formula  symmetry  expt.  theory  result
AlVO3  R3c, no. 161  -  PET-OMat-S (machine-learned potential)  shear modulus (Hill average) 90.52 GPa; Young's modulus (Hill average) 237.4 GPa; elastic constant C11 360.3 GPa; elastic constant C12 176.3 GPa; elastic constant C13 125.5 GPa; elastic constant C33 322.1 GPa
Ba2TiPbO6  P4/mmm, no. 123  -  SevenNet-0 (machine-learned potential)  shear modulus (Hill average) 75.74 GPa; Young's modulus (Hill average) 187.2 GPa; elastic constant C11 217.9 GPa; elastic constant C12 65.15 GPa; elastic constant C13 66.46 GPa; elastic constant C33 232.4 GPa
ordered Sn0.75Si0.25O2  R-3, no. 148  -  MACE-MPA-0 (machine-learned potential)  shear modulus (Hill average) 113.6 GPa; Young's modulus (Hill average) 293.1 GPa; elastic constant C11 417.9 GPa; elastic constant C12 174.2 GPa; elastic constant C13 119.1 GPa; elastic constant C33 440.4 GPa
InGaNAs  P3m1, no. 156  -  SevenNet-l3i5 (machine-learned potential)  shear modulus (Hill average) 24.33 GPa; Young's modulus (Hill average) 65.00 GPa; elastic constant C11 104.6 GPa; elastic constant C12 55.12 GPa; elastic constant C13 36.90 GPa; elastic constant C33 127.3 GPa
R8 silicon  -  Si (Fd-3m): shear modulus = 66.5 GPa, Young's modulus = 169 GPa (along cantilever length), microindentation hardness = 1150 kgf/mm²; Si (diamond cubic, Fd-3m): Poisson's ratio = 0.28 (300 K, (100) orientation)  SCC-DFTB (tight binding)  shear modulus (Hill average) 61.92 GPa; Young's modulus (Hill average) 154.0 GPa; energy relative to the Cmcm structure 98.11 meV/atom; Poisson's ratio (Hill average) 0.244; Vickers hardness (empirical estimate) 9.350 GPa
ordered Mg0.4Zn0.6S0.8Se0.2  R3m, no. 160  -  PET-OMat-S (machine-learned potential)  shear modulus (Hill average) 24.34 GPa; Young's modulus (Hill average) 64.18 GPa; elastic constant C11 93.60 GPa; elastic constant C12 43.94 GPa; elastic constant C13 36.29 GPa; elastic constant C33 110.1 GPa
Fe2Pt2Ni  I4mm, no. 107  -  PET-OMat-S (machine-learned potential)  shear modulus (Hill average) 44.99 GPa; Young's modulus (Hill average) 125.2 GPa; elastic constant C11 235.6 GPa; elastic constant C12 155.2 GPa; elastic constant C13 187.2 GPa; elastic constant C33 200.3 GPa
NbRu11  R32, no. 155  -  GFN1-xTB (tight binding)  shear modulus (Hill average) 139.6 GPa; Young's modulus (Hill average) 342.8 GPa; elastic constant C11 391.3 GPa; elastic constant C12 119.2 GPa; elastic constant C13 106.2 GPa; elastic constant C33 447.2 GPa